formula, symmetry, case, functional, remark, result, experiment
SiGeO4, "Cmmm, no. 65", "neutral antisite silicon on the germanium sublattice (SiGe), 24-atom cell", HSE06@PBE, -, theoretical widest gap near the Fermi level 4.713 eV; theoretical gap between filled and empty levels 4.713 eV, -
Y2Bi2Se3Te3, "P1, no. 1", -, HSE06, -, theoretical widest gap near the Fermi level 1.315 eV; theoretical gap between filled and empty levels 1.315 eV, -
α-LiH2N, -, -, HSE06@PBE, -, theoretical widest gap near the Fermi level 4.847 eV; theoretical gap between filled and empty levels 4.847 eV, -
MgZn2O3, "Cm, no. 8", -, r²SCAN, -, theoretical widest gap near the Fermi level 1.971 eV; theoretical gap between filled and empty levels 1.971 eV, "MgZn2O3 (alloy, P63mc): band gap 3.99 eV (film, optical transmission)"
SnSi3O8, "Cmmm, no. 65", "neutral missing oxygen atom (VO) (next to 3 Si), 24-atom cell", r²SCAN, -, theoretical widest gap near the Fermi level 2.715 eV; theoretical gap between filled and empty levels 2.715 eV, -
Mg4HfN4, "P-43m, no. 215", "neutral magnesium interstitial (Mg(i)), 36-atom cell", HSE06@PBE, -, theoretical widest gap near the Fermi level 2.386 eV; theoretical gap between filled and empty levels 0.987 eV, -
2H-tungsten disulfide, "P63/mmc, no. 194", "neutral interstitial hydrogen atom (H(i)), 24-atom cell", optB88-vdW, -, theoretical widest gap near the Fermi level 0.562 eV; theoretical gap between filled and empty levels 0.000 eV, "undoped WS2 (2H, P63/mmc): band gap 1.4 eV (bulk, indirect)"
GeCu2O4, "Fddd, no. 70", -, PBEsol0, doubtful, theoretical widest gap near the Fermi level 3.768 eV, -